When Ag3CuSe2 (Ibam, No. 72) is calculated with PET-OMAD-S (machine-learned potential) (remark: doubtful: it relaxed to a cell whose proportions differ from the given one's by over 8%; without LO-TO splitting), the top optical phonon is 229 cm⁻¹. We ran r2SCAN+D3(BJ) on C20H16Br4FeS8Se8 (P-1) (-2.4% biaxial strain in the (010) plane) and found that its volume is 15.4 Å³ per atom. When BaSrRu2O6 (Imm2) (+1.5% uniaxial strain along [001], other dimensions held) is calculated with PBEsol+DMFT, the largest lasting moment of a d shell in the paramagnet is 1.182 μB, the largest instantaneous moment of a d shell is 1.841 μB and the mass enhancement of the quasiparticles is 2.459. We ran rMS-RPBEl on Ta2CrTe6 (C2/m, No. 12) and found that its net moment is 0.34 μB per atom. When cubic perovskite SrVO3 (+4.5% [110]/[001] shear strain) is calculated with revTPSS (remark: doubtful: the k-mesh, or the interpolation on it, may be too coarse), the net moment is 0.07 μB per atom. When ordered KTe0.75Se0.25 (Pm, No. 6) is calculated with DFT-r2SCAN, the hole mass (harmonic mean over directions) is 0.619 m_e and the median energy of the optical transitions is 4.684 eV. We ran DFT-r2SCAN on In2Si5 (R-3m) (remark: doubtful) and found that its density of states within about 0.2 eV of the Fermi level is 0.362 states/eV per atom. When Ba2UMnO6 (Fm-3m, No. 225) is calculated with DFT-HSE06, the computed band gap is 1.79 eV. We ran DFT-r2SCAN on face-centered cubic palladium (biaxially strained by -1.5% in the (111) plane) and found that its volume is 14.8 Å³ per atom. Experiment gives unstrained Pd (Fm-3m) a volume of 14.71 Å³/atom (diffraction). We ran PET-OMat-S+D3(BJ) (machine-learned potential) on Hg3ZnS2Se2 (Cmm2) and found that its volume is 25.8 Å³ per atom. We ran MACE-MPA-0+D3(BJ) (machine-learned potential) on AgBGeO4 (I-4, No. 82) and found that its shear modulus (Hill average) is 32.03 GPa, its Young's modulus (Hill average) is 87.93 GPa, its elastic constant C11 is 182.7 GPa, its elastic constant C12 is 84.23 GPa, its elastic constant C13 is 94.11 GPa and its elastic constant C33 is 135.6 GPa. When ordered ZnGe0.5Si0.5N2 (I-4, No. 82) is calculated with DFT-r2SCAN, the mean electron mass is 0.26 electron masses. We ran DFT-r2SCAN on La4Cu4O4SSe3 (P4mm) (+0.8% uniaxial strain along [110]) and found that its lattice constant a is 5.734 Å, its lattice constant c is 8.698 Å, its density is 6.635 g/cm³, its mean distance to the nearest neighbour is 2.395 Å, its shortest distance from La to its first shell of neighbours is 2.365 Å and its longest distance from La to its first shell of neighbours is 2.384 Å. When C4H6N6O3 (C2/c, No. 15) is calculated with r2SCAN+D3(BJ) (remark: doubtful), the lattice constant c is 6.893 Å. Measurements on it find a = 12.844, b = 8.919, c = 6.988 Å (100 K, X-ray diffraction, on the paper's own axes). We ran DFT-HSE06 on AgCuMgSiSe4 (I-4, No. 82) and found that its computed smallest direct gap is 1.876 eV and its median energy of the optical transitions is 6.423 eV. We ran DFT-PBEsol on Rb2MgZn2S4 (C2/m) (remark: without LO-TO splitting) and found that its top optical phonon is 336 cm⁻¹. We ran DFT-r2SCAN on cubic perovskite rubidium cadmium trifluoride and found that its mean electron mass is 0.45 electron masses. We ran mBJ on CaAg2SnTe4 (I-42m, No. 121) and found that its hole mass (harmonic mean over directions) is 0.557 m_e. We ran DFT-PBEsol on MnFe3PtNi3 (Cm, No. 8) (remark: not the ground state) and found that its lattice constant a is 8.746 Å, its lattice constant b is 5.050 Å, its lattice constant c is 4.406 Å, its density is 10.75 g/cm³, its mean distance to the nearest neighbour is 2.480 Å and its β of the conventional cell is 109.5 °. We ran rev-vdW-DF2 on ordered Hf0.5Zr0.25Ti0.25Se2 (P2, No. 3) (biaxially strained by +0.8% in the (100) plane) (remark: doubtful: the gap is so narrow that the bands may be crossed or inverted) and found that its computed smallest direct gap is 0.212 eV. We ran DFT-HSE06 on BaMgPb (P4/nmm) and found that its bulk modulus is 30 GPa. We ran DFT-r2SCAN on Lu3ScGe4 (Cm, No. 8) (biaxially strained by +1% in the (010) plane) and found that its longest distance from Ge to its first shell of neighbours is 3.181 Å and its strain normal to the (010) plane is -0.560 %. We ran HSEsol on CuNi5Zn2 (I4/mmm, No. 139) and found that its volume is 11.0 Å³ per atom. When chalcopyrite silver gallium diselenide (+1.12% [001]/[110] shear strain) is calculated with DFT-r2SCAN, the computed band gap is 0.81 eV. In experiments on unstrained AgGaSe2 (I-42d), the band gap is 1.83 eV (direct).